Computed values

InAc3Se6 in Cmc21, no. 36
functional: r2SCAN+rVV10
volume: 32.7 Å³ per atom

PtNd2Ge3 in Pmm2, no. 25
functional: r2SCAN
volume: 22.2 Å³ per atom

cubic Laves phase Ni2Ca
functional: r2SCAN
volume: 15.0 Å³ per atom

Ca3Bi2O in Pbam
functional: r2SCAN
volume: 27.3 Å³ per atom

Tm8Pb15CaSb8O48 in P1, no. 1
functional: r2SCANh
volume: 14.0 Å³ per atom

AuCs3 in C2/m, no. 12
functional: r2SCAN
volume: 80.4 Å³ per atom

chalcopyrite CuGaSe2 in I-42d
functional: r2SCANh
volume: 21.8 Å³ per atom
expt.: volume = 21.76 Å³/atom (293 K, diffraction)

ordered Zn2Ta1.75Nb0.25O7 in Cm, no. 8
functional: r2SCANh
volume: 13.4 Å³ per atom

ordered In0.75Ga1.25O3 in Ia-3d, no. 230
functional: HSE06+D3
volume: 10.8 Å³ per atom

NbNi2B2 in I4/mmm
functional: r2SCAN
volume: 9.7 Å³ per atom

Cd15NiSi16N32 in P1
functional: r2SCAN
volume: 11.7 Å³ per atom

NbKSBr4 in C2, no. 5
functional: HSE06+D3
volume: 28.9 Å³ per atom

Al3Zn3Ti2 in Pmmm, no. 47
functional: r2SCAN+rVV10
volume: 14.8 Å³ per atom

InMg2CuS4 in I-42m, no. 121
functional: r2SCAN
volume: 21.9 Å³ per atom

SnPt2 in Pnma, no. 62
functional: r2SCAN
volume: 17.4 Å³ per atom

β′-Mg9Si5
functional: r2SCANh
volume: 19.3 Å³ per atom

In2TeS2 in Cmc21, no. 36
functional: r2SCAN+rVV10
volume: 29.4 Å³ per atom

CaCu4Al2 in I4/mmm
functional: r2SCAN
volume: 14.8 Å³ per atom

MoBe15O16 in I-42m, no. 121
functional: r2SCAN
volume: 7.3 Å³ per atom

Pt8Ca2Si in Amm2, no. 38
functional: r2SCAN
volume: 18.1 Å³ per atom

ordered Hg0.5Zn0.5Se in I-42d, no. 122
functional: r2SCAN
volume: 25.8 Å³ per atom

GaCaLiF6 in P-31c, no. 163
functional: r2SCAN
volume: 12.1 Å³ per atom

TaV5C4 in C2/m
functional: r2SCAN
volume: 10.8 Å³ per atom

SrAuIn in Pnma
functional: PBEsol
volume: 25.5 Å³ per atom